{"formula": "orthorhombic AlNiRh", "sg": "Fmmm", "xc": "GGA-PBEsol", "density of states within about 0.2 eV of the Fermi level [states/eV per atom]": 0.653}
{"formula": "monoclinic CdAg2SiS2Se2", "sg": "C2", "case": "(001) biaxial strain, ε_∥ = +1.6%, ε_⊥ = 0", "xc": "mBJ", "hole mass (harmonic mean over directions) [m_e]": 1.359}
{"formula": "rhombohedral AuRbF6", "sg": "R-3", "xc": "vdW-DF-C09", "volume [Å³ per atom]": 15.3}
{"formula": "orthorhombic Ga2PN", "sg": "Pmc2_1", "xc": "evGW0@r²SCAN", "computed band gap [eV]": 1.27}
{"formula": "trigonal NbHf2Se2Te4", "sg": "P3m1", "xc": "LDA (VWN)", "density of states within about 0.2 eV of the Fermi level [states/eV per atom]": 0.409}
{"formula": "rock-salt MgSe", "case": "under an applied pressure of 2 GPa", "xc": "B3PW91", "volume [Å³ per atom]": 19.9}
{"formula": "triclinic Au3AgO4", "sg": "P-1", "case": "P-1 atomic arrangement with 57% mixed pairs", "xc": "LDA", "computed band gap [eV]": 0.00}
{"formula": "B20 MnSi", "sg": "P213", "case": "at 15 GPa", "xc": "PBEsol+DMFT", "largest lasting moment of a d shell in the paramagnet [μB]": 0.514, "largest instantaneous moment of a d shell [μB]": 1.876, "mass enhancement of the quasiparticles": 1.644}
{"formula": "monoclinic BiCeO2Te", "sg": "P2_1/m", "xc": "MACE-MPA-0 (machine-learned potential)", "volume [Å³ per atom]": 24.1}
{"formula": "trigonal La2STeH2", "sg": "P-3m1", "case": "[1-100] axis strained uniaxially by +3%", "xc": "GGA-PBEsol", "remark": "doubtful", "hole mass (harmonic mean over directions) [m_e]": 0.642}
{"formula": "PtN2", "sg": "Pa-3", "case": "-1.5% biaxial strain in the (111) plane", "xc": "HSE", "volume [Å³ per atom]": 9.0}
{"formula": "monoclinic Ga2SrBa", "sg": "P2_1/m", "xc": "GGA-PBEsol", "volume [Å³ per atom]": 35.8}
{"formula": "tetragonal pentaerythritol (C5H12O4)", "expt.": "formation enthalpy -920.5 kJ/mol, or -0.4543 eV/atom (combustion calorimetry)", "xc": "rVV10", "formation energy [eV per atom]": -0.53}
{"formula": "tetragonal NbRb2Br4I2", "sg": "I4/mmm", "xc": "GGA-PBEsol", "volume [Å³ per atom]": 34.5}
{"formula": "Co5Fe3", "sg": "Cmmm", "xc": "MACE-MPA-0 (machine-learned potential)", "shear modulus (Hill average) [GPa]": 90.52, "Young's modulus (Hill average) [GPa]": 236.5, "Poisson's ratio (Hill average)": 0.306, "longitudinal speed of sound in a polycrystal [km/s]": 6.247, "transverse speed of sound in a polycrystal [km/s]": 3.300, "elastic Debye temperature [K]": 486.0}
{"formula": "trigonal Co2TiSi6", "sg": "P-3m1", "case": "(11-20) biaxial strain, ε_∥ = -3%, ε_⊥ = 0", "xc": "r²SCAN", "density of states within about 0.2 eV of the Fermi level [states/eV per atom]": 0.320, "mean in-plane stress, positive in tension [GPa]": -13.16}